First-principles data

formula, space group, case, theory, result, experiment
trigonal TiReS₄, "P-3m1, #164", under an applied pressure of 2 GPa, rev-vdW-DF2, unit-cell edge length a 3.255 angstrom; lattice constant c 23.00 angstrom; ρ_calc 5.701 g/cm^3; mean NN distance 2.404 angstrom; smallest first-neighbour distance of titanium 2.399 angstrom; d_max from Ti to its first coordination shell 2.428 angstrom, -
rhombohedral SbGaF₆, "R-3, #148", -, r2SCAN, unit-cell edge length a 5.214 angstrom; lattice constant c 14.34 angstrom; ρ_calc 4.508 g/cm^3; mean NN distance 1.940 angstrom, -
rhombohedral Ta₃WB₃, "R3m, #160", -, r2SCAN, unit-cell edge length a 3.216 angstrom; lattice constant c 30.23 angstrom; ρ_calc 13.96 g/cm^3; mean NN distance 2.231 angstrom; smallest first-neighbour distance of boron 2.204 angstrom; d_max from B to its first coordination shell 2.462 angstrom, -
Bi2OS2, P4/nmm, -, r²SCAN+D3(BJ), unit-cell edge length a 3.945 angstrom; lattice constant c 13.91 angstrom; ρ_calc 7.640 g/cm^3; mean NN distance 2.497 angstrom, "a = 3.961, c = 13.802 Å (tetragonal layered, CeOBiS2 type, 300 K, synchrotron powder XRD)"
trigonal CoAuCu₄Sn₆, "P-3m1, #164", under an applied pressure of 5 GPa, r2SCAN, unit-cell edge length a 4.052 angstrom; lattice constant c 15.23 angstrom; ρ_calc 9.377 g/cm^3; mean NN distance 2.559 angstrom; smallest first-neighbour distance of copper 2.448 angstrom; d_max from Cu to its first coordination shell 2.693 angstrom, -
rhombohedral Ti₃PtS₈, "R-3m, #166", under biaxial strain of +3% in the (0001) plane, HSE06+D3, unit-cell edge length a 6.963 angstrom; lattice constant c 17.70 angstrom; ρ_calc 3.989 g/cm^3; mean NN distance 2.412 angstrom; smallest first-neighbour distance of sulfur 2.403 angstrom; d_max from S to its first coordination shell 2.437 angstrom, -
orthorhombic TiRuSi, "Pnma, #62", -, r2SCAN, unit-cell edge length a 6.121 angstrom; b 3.977 angstrom; lattice constant c 7.109 angstrom; ρ_calc 6.794 g/cm^3; mean NN distance 2.484 angstrom; smallest first-neighbour distance of ruthenium 2.377 angstrom, -
tetragonal CrRhPtPd, "P4mm, #99", -, r2SCAN, unit-cell edge length a 2.714 angstrom; lattice constant c 7.735 angstrom; ρ_calc 13.30 g/cm^3; mean NN distance 2.653 angstrom, -
orthorhombic Ag₂SnSe₃, "Cmc2₁, #36", under biaxial strain of -4.5% in the (001) plane, r2SCAN, unit-cell edge length a 12.21 angstrom; b 7.109 angstrom; lattice constant c 7.356 angstrom; ρ_calc 5.941 g/cm^3; mean NN distance 2.534 angstrom; smallest first-neighbour distance of silver 2.563 angstrom, "Ag2SnSe3 (cubic): density = 7.05 g/cm³ (synthesized at 6.5 GPa and 1000 C, X-ray density)"
tetragonal La₄Al₂O, "I4/mmm, #139", -, r2SCAN, unit-cell edge length a 4.901 angstrom; lattice constant c 16.83 angstrom; ρ_calc 5.140 g/cm^3; mean NN distance 2.808 angstrom; smallest first-neighbour distance of aluminum 3.192 angstrom; d_max from Al to its first coordination shell 3.534 angstrom, -
rhombohedral Sc₄RhAu₂Ga, "R-3m, #166", under an applied pressure of 3 GPa, r2SCAN, unit-cell edge length a 4.693 angstrom; lattice constant c 22.88 angstrom; ρ_calc 8.521 g/cm^3; mean NN distance 2.808 angstrom; smallest first-neighbour distance of gold 2.804 angstrom; d_max from Au to its first coordination shell 3.384 angstrom, -
tetragonal TaNb₉, "P4/mmm, #123", under biaxial strain of +2% in the (001) plane, r2SCAN, unit-cell edge length a 3.366 angstrom; lattice constant c 16.12 angstrom; ρ_calc 9.247 g/cm^3; mean NN distance 2.872 angstrom; smallest first-neighbour distance of niobium 2.867 angstrom; d_max from Nb to its first coordination shell 2.880 angstrom, -
orthorhombic In₇GaP₂As₆, "Pmm2, #25", -, r2SCAN, unit-cell edge length a 4.244 angstrom; b 8.492 angstrom; lattice constant c 12.01 angstrom; ρ_calc 5.316 g/cm^3; mean NN distance 2.558 angstrom; smallest first-neighbour distance of arsenic 2.478 angstrom, -
Ti₄AlN₃ MAX phase, -, -, r2SCAN, unit-cell edge length a 2.981 angstrom; lattice constant c 23.39 angstrom; ρ_calc 4.805 g/cm^3; mean NN distance 2.179 angstrom; smallest first-neighbour distance of aluminum 2.823 angstrom; d_max from Al to its first coordination shell 2.981 angstrom, "a = 2.988, c = 23.372 Å (413 MAX phase), density = 4.7 g/cm³ (413 MAX phase)"
tetragonal KMgBi, "P4/nmm, #129", -, PBEsol, unit-cell edge length a 4.865 angstrom; lattice constant c 8.365 angstrom; ρ_calc 4.569 g/cm^3; mean NN distance 3.203 angstrom, "a = 4.881, c = 8.377 Å (295 K, powder X-ray diffraction)"
tetragonal Zr₂Ir₃CuSi₄, "P-4m2, #115", -, r2SCAN, unit-cell edge length a 3.925 angstrom; lattice constant c 10.07 angstrom; ρ_calc 10.00 g/cm^3; mean NN distance 2.474 angstrom; smallest first-neighbour distance of silicon 2.319 angstrom; d_max from Si to its first coordination shell 2.395 angstrom, -
monoclinic Mg₂Ge₂P₃As, "Pm, #6", -, r2SCAN, unit-cell edge length a 6.850 angstrom; b 8.121 angstrom; lattice constant c 6.888 angstrom; ρ_calc 3.277 g/cm^3; mean NN distance 2.372 angstrom; conventional-cell β 106.9 degrees, -
rhombohedral Mg₄Ag₃Ge, "R-3m, #166", -, r2SCAN, unit-cell edge length a 4.664 angstrom; lattice constant c 23.13 angstrom; ρ_calc 5.640 g/cm^3; mean NN distance 2.830 angstrom, -
orthorhombic GeS, "Imma, #74", under an applied pressure of 3 GPa, r²SCAN+D3(BJ), unit-cell edge length a 3.392 angstrom; b 3.997 angstrom; lattice constant c 13.89 angstrom; ρ_calc 3.693 g/cm^3; mean NN distance 2.219 angstrom; smallest first-neighbour distance of germanium 2.219 angstrom, GeS (amorphous) at ambient pressure: density = 3.31 g/cm³ (freshly precipitated powder)
La3RhSe2, I4/mmm, -, r2SCAN, unit-cell edge length a 4.354 angstrom; lattice constant c 17.90 angstrom; ρ_calc 6.631 g/cm^3; mean NN distance 2.900 angstrom, -
Ta3WB4, Cm, Cm order, r2SCAN, unit-cell edge length a 6.513 angstrom; b 6.280 angstrom; lattice constant c 4.605 angstrom; ρ_calc 14.52 g/cm^3; mean NN distance 2.129 angstrom, -
β-Li₃PO₄, "Pmn2₁, #31", -, PBEsol, unit-cell edge length a 6.097 angstrom; b 5.229 angstrom; lattice constant c 4.842 angstrom; ρ_calc 2.491 g/cm^3; mean NN distance 1.693 angstrom; smallest first-neighbour distance of phosphorus 1.552 angstrom, "a = 6.13, c = 4.87 Å (powder X-ray diffraction, on the paper's own axes), density = 2.46 g/cm³ (lithiophosphate, measured specific gravity)"
monoclinic Ga₅Al₃N₅As₃, "Pm, #6", -, PBEsol, unit-cell edge length a 7.379 angstrom; b 3.324 angstrom; lattice constant c 9.852 angstrom; ρ_calc 4.979 g/cm^3; mean NN distance 1.930 angstrom; conventional-cell β 91.41 degrees, -
ecandrewsite (ZnTiO₃), -, -1% uniaxial deformation along [0001], HSE06, unit-cell edge length a 5.084 angstrom; lattice constant c 13.79 angstrom; ρ_calc 5.203 g/cm^3; mean NN distance 1.900 angstrom; smallest first-neighbour distance of oxygen 1.868 angstrom; d_max from O to its first coordination shell 2.238 angstrom, "unstrained ZnTiO3 (R-3): a = 5.078, c = 13.924 Å (single crystal, single-crystal X-ray diffraction); unstrained ZnTiO3 (R-3): density = 5.16 g/cm³"